Simulation summary

Crystal; Space group; Case; Theory; Remark; Result; measured
GaSbO4; I41md; -; DFT-r2SCAN; -; computed smallest direct gap 1.73 eV; -
NaSc2ZrO2N2; P63/mmc; -; r²SCAN+rVV10; -; "rigidity modulus 111 GPa; E-modulus 271 GPa"; -
Zr₃Al₂; P4₂/mnm, No. 136; -; DFT-PBEsol; -; incompressibility 112 GPa; -
Mg₆Zn₃Ga; P6₃mc, No. 186; -; r²SCAN, for the best-conducting or the mean polarisation; -; E_pl of the lowest plasmon mode (best-conducting or average polarization) 11.89 eV; -
KTlBaZn₂Si₂Te₈; P222, No. 16; (010) surface plane; DFT-r2SCAN; -; surface energy 0.22 J m⁻²; -
Re₄RuAl₃; P4/mmm, No. 123; -; DFT-PBEsol; -; atomic volume 13.9 Å^3/atom; -
Cu₂In₃Sn; Fmm2, No. 42; -; DFT-r2SCAN; -; total magnetic moment per atom 0.00 μB per atom; -
LiNbB₄; Immm, No. 71; -; DFT-PBEsol; -; incompressibility 218 GPa; -
δ-AuSn; P6₃/mmc, No. 194; (112̄4) surface plane; DFT-r2SCAN; -; surface energy 0.71 J m⁻²; -
Cu5PdIrTe7; R3m; -; r²SCAN, intrinsic part, bands filled at 300 K; -; "spin Hall conductivity (r2SCAN) 533 ħ/e S/cm; r2SCAN spin Hall conductivity with spin polarization parallel to the spin current 159 ħ/e S/cm"; -
K₂HfReO₆; Fm3̄m, No. 225; -; r²SCAN+rVV10; -; "mass per unit volume 7.08 g/cm^3; atomization energy per atom 5.93 eV/atom; DOS at E_F 0.224 per eV per atom"; -
YCoGe; P4/nmm, No. 129; double counting: fixed, bands: r2scan, kelvin: 600; r²SCAN+DMFT at 600 K with a fixed double counting; with mostly assumed scattering; electronic thermal conductivity κ_e in the paramagnetic state at 600 K from DMFT 14.7 W/(m K); -
K2NaTlZn6O8; P1; -; DFT-r2SCAN; with spin-orbit coupling; E_hull (compound itself excluded from the hull) 54 meV per atom; -
Sc₅O₄N; R3̄m, No. 166; -; DFT-r2SCAN; -; incompressibility 194 GPa; -
Ni₃Si; P6₃/mmc, No. 194; -; DFT-r2SCAN; -; "mass per unit volume 8.13 g/cm^3; E_hull (compound itself excluded from the hull) 31 meV per atom; atomization energy per atom 5.06 eV/atom; DOS at E_F 0.49 per eV per atom"; Ni3Si (Pm-3m): density 7.87 g/cm³
Mg₂SeS; R3̄m, No. 166; -; HSE06 with spin-orbit coupling where it matters, at 300 K; -; electron density-of-states effective mass (HSE06) 1.32 mₑ; -
normal spinel Mg2SnO4; Fd-3m; -; DFT-r2SCAN; -; atomic volume 11.2 Å^3/atom; -
Ni₂O₃; C2/m, No. 12; -; r²SCAN+U; -; "rigidity modulus 74.9 GPa; E-modulus 190 GPa"; -
Cs2NaNiPd2RhTe6; C2/m; (001) surface, no spin; r²SCAN+rVV10; may be polar; surface energy 0.40 J m⁻²; -
AcMg₂In; Fm3̄m, No. 225; (110) surface plane; DFT-PBEsol; -; WF 3.41 eV; -
zinc-blende BP; F-43m; carriers: both; PBEsol, with HSE06's band energies; -; ambipolar carrier mobility 1336 cm² V⁻¹ s⁻¹; -
Mo₂RuAl₄B₂; Pmmm, No. 47; -; DFT-r2SCAN; -; "mass per unit volume 6.31 g/cm^3; E_hull (compound itself excluded from the hull) 78 meV per atom; atomization energy per atom 5.42 eV/atom; DOS at E_F 0.26 per eV per atom"; -
Y2Au6Cd; I4/mmm; wavelength: 633, thickness: 10; r²SCAN, from the optical spectrum; -; ħω_p (Drude) 5.27 eV; -
Ba3(AsO4)2; R-3m; temperature: 300; Boltzmann equation in r²SCAN; -; "average lattice thermal conductivity at 300 K from the Boltzmann transport equation with r2SCAN 1.42 W/(m K); lattice thermal conductivity along the least conductive direction at 300 K (BTE, r2SCAN) 1.37 W/(m K); ratio of maximum to minimum directional lattice thermal conductivity at 300 K from the Boltzmann transport equation with the r2SCAN functional 1.11; r2SCAN Boltzmann-equation mean phonon linewidth relative to frequency at 300 K 4.45 %; ratio of coherence conductivity κ_c to total lattice thermal conductivity κ_L at 300 K (BTE with the r2SCAN functional) 19.12 %"; -
K2BaSnSeS3; Cc; -; DFT-r2SCAN; -; computed smallest direct gap 2.64 eV; -
WCo₆Ga; Fm3̄m, No. 225; -; DFT-r2SCAN; -; atomic volume 11.5 Å^3/atom; -
NaAsN2; I-42d; -; r²SCAN+rVV10; -; total magnetic moment per atom 0.00 μB per atom; -
LiLuTi₂O₆; Pmc2₁, No. 26; -; DFT-r2SCAN; -; "mass per unit volume 5.85 g/cm^3; E_hull (compound itself excluded from the hull) -15 meV per atom; atomization energy per atom 6.60 eV/atom"; -
AuInO2; R-3m; -; r²SCAN+rVV10; -; atomic volume 14.6 Å^3/atom; -
ZnSb₂O₄; C2/m, No. 12; -; r²SCAN+rVV10; -; atomic volume 15.9 Å^3/atom; ZnSb2O4 (P42/mbc): volume 15.28 Å³/atom (diffraction)
Pb₃Sn₂O₁₀; C2/m, No. 12; temperature: 300; Boltzmann equation in PET-MAD, on a structure that the potential relaxed and DFT didn't; -; "average lattice thermal conductivity at 300 K from the Boltzmann transport equation with a machine-learned potential 11.13 W/(m K); highest principal lattice thermal conductivity at 300 K from the Peierls–Boltzmann equation with a machine-learned force field 18.09 W/(m K); lowest directional lattice thermal conductivity at 300 K from the Boltzmann transport equation with a machine-learning interatomic potential 6.79 W/(m K); ratio of κ_L along the most conductive direction to that along the least conductive at 300 K (Boltzmann transport, ML interatomic potential) 2.66; isotopically pure mean κ_L at 300 K (MLIP, BTE) 11.25 W/(m K); MLIP-BTE average phonon linewidth normalized by frequency at 300 K 1.25 %"; -
β-NiNb₂O₆; -; -; r²SCAN+U; -; ΔE_f -2.63 eV/atom; -